First-principles data

| compound | space group | system | measured | method | remark | result |
|---|---|---|---|---|---|---|
| Nb$_2$SrS$_6$ | P$\bar{3}$1m | - | - | PBEsol | - | C$_{44}$ 11.05 GPa; 50th-percentile optical transition energy 2.349 eV |
| CHN$_5$O$_3$ | Cc | - | - | HSE06+D3 | - | computed energy gap 4.8 eV |
| NiPtMn$_2$N | P4/mmm | at 10 GPa | - | HSE06 | - | compression modulus 221 GPa |
| CaTe$_2$O$_5$ | C2/c | - | CaTe2O5 (P21/c): volume = 16.87 Å³/atom (293 K, diffraction) | SevenNet-l3i5+D3(BJ) (machine-learned potential) | - | average volume per atom 16 Å3/atom |
| MgCdPb2O4 | Pmm2 | - | - | rev-vdW-DF2 | - | wavenumber of the lowest-lying optical phonon at the Brillouin zone centre (negative if imaginary) 28.44 cm-1; threshold energy for strong absorption (10 per micrometer) 2.095 eV; reflectance at 589 nm 30.61 %; n at 589 nm 3.397; extinction coefficient k at 589 nm 0.498; n at 193 nm 1.641 |
| Ag$_2$TlCsBr$_4$ | I222 | - | - | HSE06 | doubtful: this method may have relaxed the cell to another structure than the given one | wavenumber of the lowest-lying optical phonon at the Brillouin zone centre (negative if imaginary) 22.37 cm-1 |
| Cu$_5$Rh | Cmmm | - | - | BLYP | - | electronic DOS in a window of about ±0.2 eV centered on the Fermi energy 0.464 states/eV per atom |
| alpha-tellurium dioxide | - | +2% (001) biaxial strain | - | r2SCAN | - | direction-averaged hole mass m$_h$ (harmonic mean) 2.969 m₀; 50th-percentile optical transition energy 6.414 eV; E(ε) − E(0) 2.648 meV atom⁻¹; average in-plane normal stress (+ tensile, − compressive) 1.672 GPa |